Simulation summary

According to rev-vdW-DF2, a 2D form of 3R-MoTe2 (number of layers: 3) has a mean nearest-neighbour distance of 2.737 Å, a separation of the outermost nuclei along the surface normal of 17.71 Å and an average interlayer distance d of 7.044 Å. At the PET-MAD-S 1.6 (machine-learned potential) level, the (110) facet of Cs2SiF6 (Fm-3m) (9.4 Å slab) shows a surface energy of 0.2 J m-2. At the HSE06@PBE level, a 2D form of W2Se3Te (C2/m) (layer number N = 1) shows a theoretical energy band gap of 2.0 eV. According to r²SCAN+D3(BJ), the Sb_Zr defect in HfZrO4 (C2/m) (dopant: Sb, 25%) has a total spin magnetic moment of the cell of 1 Bohr magnetons and a maximum local spin moment of 0.159 Bohr magnetons. At the PET-MAD-S 1.6+D3(BJ) (machine-learned potential) level, a sheet of HfZrSe2S2 shows a mixing energy relative to isostructural HfZrS4 and HfZrSe4 sheets of 3.494 meV/atom. According to PBEsol, Cd2AsI (R3m) has an E_f of -0.3 eV/atom. At the HSE06@PBE level, CdBe4SSe4 (Imm2) shows a theoretical largest gap near EF of 3.601 eV and a theoretical ε(lowest unoccupied) − ε(highest occupied) of 3.601 eV. At the PET-OMAD-S (machine-learned potential) level, PbCdSe2 (R-3m) shows a C44 of 29.05 GPa, a VRH Poisson's ratio of 0.315, a vL (polycrystal) of 3.366 km s⁻¹, a transverse wave speed cT in a polycrystalline solid of 1.748 km s⁻¹ and a Debye temperature ΘD from the average sound velocity of 198.7 K. According to PBE+D3(BJ), the neutral V_Se defect (site 1 of 2) in Pt2SSe2Te (Pm) (24-atom simulation cell) has an average outward relaxation of the first-neighbor shell around the defect of -0.034 Å and a maximum atomic displacement in the host lattice of 0.150 Å. According to r2SCAN, L12 Fe3Ni (remark: doubtful: it includes the strain energy of another functional's geometry) has a mixing enthalpy (reference states: Fe and Ni, both in space group Fm-3m) of -472.7 meV/atom. According to RPBE, a slab model of the (11-20) surface of TaN (thickness ≈ 7 Å, Nb substituted for the outermost Ta) has an E_vac − EF of 3.9 eV. According to LDA, the (101) facet of CsMn2P2 (I4/mmm) (3.6 Å slab) has an E_vac − EF of 4.0 eV. According to MACE-MPA-0 (machine-learned potential), the (11-20) facet of KCrS2 (R-3m) (5.4 Å slab) has a surface energy of 0.5 J m-2. At the PBEsol level, the (100) facet of Ga3P2As (I-4m2) (7.8 Å slab) shows a surface energy of 0.8 J m-2. At the PBEsol level, the neutral V_Fe defect in marcasite FeTe2 (Pnnm) (24-atom simulation cell) shows a DOS near EF (about ±0.4 eV) of 0.472 states/eV per atom. According to PBE, the (110) facet of WFe2Al (Fm-3m) (8.3 Å slab) (remark: not the ground state) has a mean nearest-neighbour distance of 2.459 Å, a geometric slab thickness excluding atomic radii of 6.548 Å and a minimum nearest-neighbour distance of 2.423 Å. At the PET-OMAD-S (machine-learned potential) level, the (11-20) surface of MgCd2ZnS4 (P3m1) (8.0 Å film) shows a surface energy of 0.4 J m-2. According to r2SCAN, Ir2RuFe6Ni3 (Cmmm) (remark: doubtful: it includes the strain energy of another functional's geometry) has an E_f of 0.0 eV/atom. According to rev-vdW-DF2, the (110) facet of NaCl-type InP (7.7 Å slab) has an E_vac − EF of 4.9 eV. Experiment gives InP (F-43m) a work function of 4.65 eV ((110) face). According to HSE06@PBE, the (100) facet of t-ZrO2 (3.6 Å slab) has an ionization potential (IP) of 7.4 eV. At the PET-OMat-S (machine-learned potential) level, Zr3N2 (R-3c) shows a V/N of 15 Å³/atom. According to revTPSS, the (010) surface of In3AsSb2 (Imm2) (20.3 Å film) has an ionization potential (IP) of 4.6 eV. According to PBE, the (001) facet of NiAl (Pmmn) (10.2 Å slab) has a DOS near EF (about ±0.2 eV) of 0.588 states/eV per atom. At the r²SCAN+rVV10 level, the Sb_S defect in Mg4Se3S (Pm-3m) (1 of 4 replaced) (remark: doubtful: it includes the strain energy of another functional's geometry) shows a substitutional energy of 4.1 eV. At the PBEsol level, the neutral Pd_Ni defect (next to 5 Ni and 7 Pd) in PdNi (C2/m) (Ni-rich case, periodic cell with 24 atoms) shows an E_form of 0.0 eV. At the PBEsol level, the (001) facet of Pt (Fm-3m) (11.8 Å slab) shows a surface energy of 2.2 J m-2. Experimentally, Pt (Fm-3m) has a mean surface energy of 2.28 J/m² (at the melting point). According to PBEsol+D3(BJ), the (001) facet of CaI2 (Pnnm) (6.8 Å slab) has an ionization potential (IP) of 5.6 eV. At the PET-OMAD-S+D3(BJ) (machine-learned potential) level, AlIn2GaTeSe3 (Cm) shows a K0 of 35 GPa. At the optB88-vdW level, a neutral O interstitial in Mo (Im-3m) (54-atom cell, from the pure elements) (remark: doubtful: it includes the strain energy of another functional's geometry) shows an E_form of 0.0 eV. According to PBE, C40 TaSi2 (P6422) has a DOS near EF (about ±0.2 eV) of 0.338 states/eV per atom. At the LDA level, GeTiO4 (P-421m) (remark: doubtful: it includes the strain energy of another functional's geometry) shows an E_f of -2.7 eV/atom. According to r2SCAN, the (10-10) surface of ScHf5 (P-62m) (19.1 Å film) has a DOS near EF (about ±0.2 eV) of 0.654 states/eV per atom.